RbScS2, (11-20) film, about 10 Å thick, with Cs for the outermost Rb by HSE06 -> IP 4.57 eV
Ti2Ga3 (P4/m) by r2SCAN -> electronic DOS in a window of about ±0.2 eV centered on the Fermi energy 0.496 states/eV per atom
La6RhSn2 (P31m), neutral interstitial Rh, 27-atom cell by optPBE-vdW -> electronic DOS in a window of about ±0.4 eV centered on the Fermi energy 1.056 states/eV per atom
Hf2Pd2Au (Cmcm), (001) surface, 9.7 Å film by r2SCAN -> surface energy σ 1.64 J/m²
FeRh2Se4 (P-1), Cr substitutional on Fe, 1 in 4 by r2SCAN -> electronic DOS in a window of about ±0.4 eV centered on the Fermi energy 0.314 states/eV per atom, total magnetic moment per cell 0.015 μ_B, maximum local spin moment 3.328 μ_B
Pd2Au2Bi (P4/mbm), (100) surface, 14.5 Å film by r²SCAN+SOC (remark: doubtful: it includes the strain energy of another functional's geometry) -> surface energy σ 1.00 J/m²
PtZn3 (Pm-3m), Cu substitutional on Pt, 1 in 8 by PBEsol -> electronic DOS in a window of about ±0.4 eV centered on the Fermi energy 0.291 states/eV per atom
BaIrIn4 (Pmma), Pb substitutional on In (next to 2 Ir), 1 in 16 by r2SCAN -> unit-cell parameter a 8.689 Å, b-axis length 4.453 Å, lattice parameter c 8.007 Å, doped-site bond distance d_avg, averaged over the 2 nearest neighbours 2.649 Å, atomic volume change ΔΩ/Ω_0 0.581 %
WMo2SSe5 (Cm), sheet, 2 layers by HSE06+D3 (remark: doubtful) -> EA 3.97 eV
Ti3Ag4 (I4/mmm) by r2SCAN -> atomic volume 16.9 A^3/atom
lithium aluminum telluride (I-42d), (110) surface, 11.2 Å film by HSE06 -> IP 6.25 eV
Cs2CuAgO2 (Fmmm) by LDA -> calculated band gap 1.18 eV
WCo2Ni (I4/mmm), (100) surface, 5.4 Å film by PBEsol -> work function φ 4.87 eV
La2PtGa (P21/m) by r²SCAN+SOC (remark: doubtful: it includes the strain energy of another functional's geometry) -> E_form -0.92 eV/atom
ordered Ga0.25Al0.75As (R3m), Pb substitutional on Al (site 4 of 6), 1 in 18 by BLYP (remark: doubtful) -> total magnetic moment per cell 0.201 μ_B, maximum local spin moment 0.022 μ_B
Pt2Au13 (P-1), neutral Pt vacancy, 30-atom cell by HSE06 -> electronic DOS in a window of about ±0.4 eV centered on the Fermi energy 0.241 states/eV per atom
AlGa5Si6P6 (Cm) by HSE06 -> atomic volume 20.3 A^3/atom
NaNiSO4F (C2/c), Ca substitutional on Na, 1 in 4 by r²SCANh (remark: not the ground state) -> calculated largest eigenvalue gap in the neighborhood of the Fermi level 3.575 eV, calculated energy gap between occupied and unoccupied states 0.000 eV, total magnetic moment per cell 7 μ_B, maximum local spin moment 1.575 μ_B
SrCa2Ni9 (R-3m) by SOGGA11 -> electronic DOS in a window of about ±0.4 eV centered on the Fermi energy 1.227 states/eV per atom, spin polarization near the Fermi level -22.17 %, maximum local spin moment 0.310 μ_B
Pb3O4 (Pbam) by DD-r²SCANH -> calculated largest eigenvalue gap in the neighborhood of the Fermi level 2.542 eV, calculated energy gap between occupied and unoccupied states 2.542 eV; vs measured: Pb3O4 (red lead, P42/mbc): band gap = 2.25 eV
Hf2TiS4Se2 (P-3m1), Bi substitutional on Se, 1 in 8 by rev-vdW-DF2 -> energy of substitution 2.31 eV
TaPd2Cu (P4/mmm) by PBEsol -> electronic DOS in a window of about ±0.2 eV centered on the Fermi energy 0.578 states/eV per atom, average v_F 4.656 10⁵ m/s
RuBiO4 (P21/c), (001) surface, 3.7 Å film by LDA -> work function φ 5.11 eV
Ir8Cu (I4/mmm) by PET-OMAD-S (machine-learned potential) -> atomic volume 13.8 A^3/atom
perovskite YbCoO3, (100) surface, 10.8 Å film by r2SCAN (remark: 4f levels left out) -> EA 4.71 eV
ZrCo6Si6 (P6/mmm), (10-11) surface, 7.3 Å film by PBEsol -> electronic DOS in a window of about ±0.2 eV centered on the Fermi energy 0.759 states/eV per atom
wurtzite boron phosphide (P63mc) by PBEsol -> atomic volume 11.5 A^3/atom; vs measured: BP (F-43m): volume = 11.68 Å³/atom (diffraction)
TiS2 (P63mc), sheet, 1 layer by rVV10 -> E_form -1.35 eV/atom
Bi3SbTe2 (C2/c), (010) surface, 7.0 Å film by HSE06 -> calculated band gap 0.00 eV
Bi3InTe6 (Cmc21), neutral vacant Bi site (site 1 of 2), 40-atom cell by optPBE-vdW -> calculated largest eigenvalue gap in the neighborhood of the Fermi level 0.511 eV, calculated energy gap between occupied and unoccupied states 0.000 eV
Ga4P2AsSb (Cm) by r2SCAN -> atomic volume 22.9 A^3/atom
InGaSb2 (Pmc21) by r2SCAN (remark: doubtful: the gap is so narrow that the bands may be crossed or inverted) -> calculated E_g^dir 0.065 eV; vs measured: Ga0.5In0.5Sb (alloy, F-43m): band gap = 0.43 eV